DFT results

Task: estimate the PET-MAD-S 1.6 (machine-learned potential) result for Bi1 Sb1 Ta2 Ti2 in #107.
Answer: Voigt–Reuss–Hill shear modulus 22.54 GPa, VRH Young's modulus 62.55 GPa, elastic stiffness coefficient c$_{11}$ 114.1 GPa, elastic stiffness coefficient c$_{12}$ 61.44 GPa, elastic stiffness coefficient c$_{13}$ 82.81 GPa and elastic stiffness coefficient c$_{33}$ 195.5 GPa

Q: What does r2SCAN give for AgCu2MnSe4 in Fmm2?
A: The net magnetization is 0.26 μ_B/atom.

Task: estimate the PET-MAD-S 1.6 (machine-learned potential) result for Ag1 Cr1 Cu1 O4 in #82.
Answer: Voigt–Reuss–Hill shear modulus 9.18 GPa, VRH Young's modulus 26.30 GPa, elastic stiffness coefficient c$_{11}$ 84.58 GPa, elastic stiffness coefficient c$_{12}$ 55.07 GPa, elastic stiffness coefficient c$_{13}$ 62.45 GPa and elastic stiffness coefficient c$_{33}$ 63.65 GPa

Task: estimate the r2SCAN result for ordered Mg$_{0.8}$Hg$_{0.2}$Se in #139.
Answer: mass density 5.399 g/cm^3, mean NN distance 2.727 Å, lattice parameter a 3.891 Å, cell parameter along the c axis 28.14 Å and mean bond length between the Mg site and its 6 nearest neighbours 2.760 Å

Task: estimate the SevenNet-l3i5 (machine-learned potential) result for Li2CaMgCl6 in R3.
Answer: elastic stiffness coefficient c$_{44}$ 14.50 GPa, VRH Poisson's ratio 0.299, v$_L$ (polycrystal) 4.757 km/s, shear sound speed (polycrystalline) 2.546 km/s and θ$_D$ from the mean sound velocity 301.4 K

Q: What does PET-OMat-S (machine-learned potential) give for C1 Ga1 Mn1 W1 in #187?
A: The frequency of the lowest Γ-point optical mode (negative values denote imaginary frequencies) is 62.47 cm⁻¹.

Task: estimate the HSEsol result for Mg1 O2 Sc6 Zn1 in #225.
Answer: electronic density of states near the Fermi level (within about 0.2 eV) 0.394 states/eV per atom

Task: estimate the LMBJ result for Hg1 S2 Te1 Zn2 in #119 (at 1.5 gigapascals).
Answer: electron effective mass m* 0.20 m_e

Q: What does r2SCAN give for TlRhCrO6 in P312 (remark: doubtful)?
A: The formation energy is -1.20 eV per atom.

Q: What does PBEsol+DMFT give for Co1 Ni4 Pt5 in #123?
A: The calculated energy band gap is 0.00 eV.

Task: estimate the r2SCAN+rVV10 result for Ga4 Mn1 in #229 (remark: not the ground state).
Answer: electronic density of states near the Fermi level (within about 0.2 eV) 0.279 states/eV per atom, spin polarization near the Fermi level 67.20 % and highest spin magnetic moment among all atomic sites 1.128 μ_B
As measured, Ga4 Mn1 (Im-3m) has an ordered moment of 0.8 μB (cubic PtHg4 type, for Mn, 1.5 K, neutron powder diffraction).

Q: What does mBEEF give for Al12 Ta3 W1 in #71 ((001) plane strained biaxially by +1%)?
A: The electronic density of states near the Fermi level (within about 0.4 eV) is 0.278 states/eV per atom.

Task: estimate the rev-vdW-DF2 result for Pt2 S1 Se5 Sn1 in #156.
Answer: mass density 7.841 g/cm^3, mean NN distance 2.578 Å, lattice parameter a 3.782 Å, cell parameter along the c axis 16.00 Å and mean bond length between the Sn site and its 6 nearest neighbours 2.679 Å

Task: estimate the PET-MAD-S 1.6 (machine-learned potential) result for KRb5Au2Br4 in C2/m.
Answer: Voigt–Reuss–Hill shear modulus 7.12 GPa, VRH Young's modulus 17.90 GPa, VRH Poisson's ratio 0.258, v$_L$ (polycrystal) 2.336 km/s, shear sound speed (polycrystalline) 1.335 km/s and θ$_D$ from the mean sound velocity 128.2 K

Q: What does PET-MAD-S 1.6 (machine-learned potential) give for Ge1 Ir1 Ta1 in #129?
A: The mean atomic volume is 19.0 Å^3/atom.

Q: What does HSE06 give for Cu2 Mg1 N4 W1 in #121 (uniaxial strain ε = +3% along [100])?
A: The calculated energy band gap is 0.00 eV.

Q: What does r2SCAN give for TiTa2Mo5 in I4/mmm?
A: The calculated energy band gap is 0.00 eV.

Task: estimate the PBEsol result for Hg2 S7 Zn5 in #119 ((001) plane strained biaxially by -1%).
Answer: mean atomic volume 20.7 Å^3/atom

Task: estimate the GFN1-xTB (tight binding) result for Se4 W3 in #148.
Answer: Voigt–Reuss–Hill shear modulus 15.68 GPa, VRH Young's modulus 40.90 GPa, elastic stiffness coefficient c$_{11}$ 57.34 GPa, elastic stiffness coefficient c$_{12}$ 24.22 GPa, elastic stiffness coefficient c$_{13}$ 21.08 GPa and elastic stiffness coefficient c$_{33}$ 65.25 GPa

Task: estimate the r2SCAN+rVV10 result for S2 Se6 V3 W1 in #156 (cell parameters taken from WMo$_3$S$_2$Se$_6$).
Answer: net magnetization 0.25 μ_B/atom

Q: What does r2SCAN+SOC give for La2 Pd4 Si1 Sn3 in #115?
A: The electronic density of states near the Fermi level (within about 0.2 eV) is 0.505 states/eV per atom.

Task: estimate the PBEsol result for ordered Sc$_{0.25}$Al$_{0.75}$N in #215.
Answer: mean atomic volume 11.4 Å^3/atom

Q: What does HSE06 give for ordered PbS$_{0.25}$Se$_{0.75}$ in #65?
A: The mean atomic volume is 28.6 Å^3/atom.

Task: estimate the PBEsol result for Ac2 H2 Se1 Te1 in #164.
Answer: bulk modulus K 66 GPa

Q: What does PBEsol+DMFT give for Au1 Cr2 Ni1 in #123 (uniaxial [110] strain of +2.4%, laterally clamped)?
A: The maximum dynamically screened moment of a d shell in the paramagnetic state is 3.662 μ_B and the largest instantaneous d-shell magnetic moment is 3.875 μ_B.

Task: estimate the PBEsol result for Hf1 N1 in #194 (input structure in space group P63/mmc) (remark: doubtful).
Answer: average v$_F$ 5.100 10⁵ m/s

Q: What does PBEsol give for Fe4CoPdNi2 in I4/mmm?
A: The net magnetization is 1.71 μ_B/atom.

Task: estimate the HSE06 result for Cu2 Hg1 S2 Se2 Ti1 in #42.
Answer: calculated direct band gap 1.284 eV

Q: What does PET-OMat-S (machine-learned potential) give for Al4 Co1 Ni1 in #156?
A: The frequency of the lowest Γ-point optical mode (negative values denote imaginary frequencies) is 74.93 cm⁻¹.

Q: What does r2SCAN give for Ag4 Au3 Sr2 in #69 (uniaxial strain ε = +0.75% along [001])?
A: The electronic density of states near the Fermi level (within about 0.2 eV) is 0.333 states/eV per atom, the strain-induced change in total energy is 0.358 meV per atom and the longitudinal stress in uniaxial tension (+) or compression (−) is 0.575 GPa.

Q: What does mBEEF give for TiP-type HfAs in P63/mmc?
A: The electronic density of states near the Fermi level (within about 0.2 eV) is 0.285 states/eV per atom.

Q: What does PBEsol give for Ba2SrInO in P4/mmm?
A: The electronic density of states near the Fermi level (within about 0.2 eV) is 0.701 states/eV per atom, the Voigt–Reuss–Hill shear modulus is 21.86 GPa, the VRH Young's modulus is 55.01 GPa, the elastic stiffness coefficient c$_{11}$ is 62.66 GPa, the elastic stiffness coefficient c$_{12}$ is 16.17 GPa and the elastic stiffness coefficient c$_{13}$ is 30.46 GPa.